BaGa2O4 [P6_3]
functional: r2SCAN
shear modulus G: 36 GPa
Young's modulus E: 94 GPa

Au2SbAsTe2 [P2_1/c]
functional: r2SCAN
shear modulus G: 18 GPa
Young's modulus E: 44 GPa

Mg8Ni5O14 [P-1]
functional: r2SCAN+U
shear modulus G: 110 GPa
Young's modulus E: 270 GPa

La5Bi3Al8O24 [R3]
functional: r2SCAN
shear modulus G: 114 GPa
Young's modulus E: 282 GPa

Na2NiBeGa4As3 [R3m]
functional: PBEsol
shear modulus G: 33 GPa
Young's modulus E: 82 GPa

VRuIr6 [P4_332]
functional: r2SCAN
shear modulus G: 209 GPa
Young's modulus E: 524 GPa

Sc3InTe6 [R3]
functional: r2SCAN
shear modulus G: 21 GPa
Young's modulus E: 55 GPa

Li3P [Fm-3m]
functional: r2SCAN+rVV10
shear modulus G: 41 GPa
Young's modulus E: 96 GPa

GaMo4O6 [P4/mbm]
functional: r2SCAN
shear modulus G: 77 GPa
Young's modulus E: 199 GPa

Hf2FeCo [Fm-3m]
functional: r2SCAN
shear modulus G: 83 GPa
Young's modulus E: 211 GPa

LiTi3C2O2 [R-3m]
functional: r2SCAN
shear modulus G: 129 GPa
Young's modulus E: 314 GPa

SrFe2O4 [Pca2_1]
functional: r2SCAN
shear modulus G: 31 GPa
Young's modulus E: 80 GPa

BaNbO3 [R-3m]
functional: r2SCAN+rVV10
shear modulus G: 53 GPa
Young's modulus E: 137 GPa

BaSrMn2O6 [P63/mmc]
functional: r2SCAN+U
shear modulus G: 87 GPa
Young's modulus E: 215 GPa

Cs2InBi [I41cd]
functional: r2SCAN+rVV10
shear modulus G: 7 GPa
Young's modulus E: 17 GPa

NH4In4I5 [Cmm2]
functional: r2SCAN+rVV10
shear modulus G: 7 GPa
Young's modulus E: 18 GPa

Ag3SnGe4P6 [Fmm2]
functional: r2SCAN
shear modulus G: 39 GPa
Young's modulus E: 98 GPa

Ni2MnS3 [R3m]
functional: r2SCAN
shear modulus G: 52 GPa
Young's modulus E: 133 GPa

Ga2Te5 [P4/mcc]
functional: r2SCAN+rVV10
shear modulus G: 12 GPa
Young's modulus E: 30 GPa

CuZnO2 [P4_2/mmc]
functional: r2SCAN+U
shear modulus G: 28 GPa
Young's modulus E: 79 GPa

HfZr2N4 [Imma]
functional: r2SCAN
shear modulus G: 93 GPa
Young's modulus E: 245 GPa

MgCd2As2 [I4_1/acd]
functional: r2SCAN+rVV10
shear modulus G: 23 GPa
Young's modulus E: 60 GPa

Y3C2Cl2 [R-3m]
functional: r2SCAN+D4
shear modulus G: 27 GPa
Young's modulus E: 69 GPa

V2O3 [Ibca]
functional: r2SCAN+U
shear modulus G: 87 GPa
Young's modulus E: 229 GPa
lab value: V2O3 (α-Al2O3 type (trigonal), R-3c): shear modulus 81.2 GPa (single crystal, 298 K, Hill average, ultrasonic pulse)

Sc4NbP5 [I4/mmm]
functional: r2SCAN
shear modulus G: 76 GPa
Young's modulus E: 186 GPa

Zn2Mo3O8 [P6_3mc]
functional: r2SCAN+U
shear modulus G: 75 GPa
Young's modulus E: 200 GPa

TiCo6Be2Ga3 [Immm]
functional: r2SCAN
shear modulus G: 102 GPa
Young's modulus E: 255 GPa

TiNb2W2C5 [R-3m]
functional: r2SCAN
shear modulus G: 207 GPa
Young's modulus E: 515 GPa

Ge2SiO6 [P4_2/mnm]
functional: r2SCAN
shear modulus G: 171 GPa
Young's modulus E: 423 GPa

Ru2Be3Ge [P4/mmm]
functional: PBEsol
shear modulus G: 74 GPa
Young's modulus E: 196 GPa

LiYVWO6 [P2_1]
functional: r2SCAN+U
shear modulus G: 75 GPa
Young's modulus E: 191 GPa

rhombohedral Sb2Te3
functional: r2SCAN+D4
shear modulus G: 19 GPa
Young's modulus E: 46 GPa
lab value: shear modulus 18 GPa (polycrystal, 300 K, resonant ultrasound), Young's modulus 45 GPa (polycrystal, 300 K, resonant ultrasound)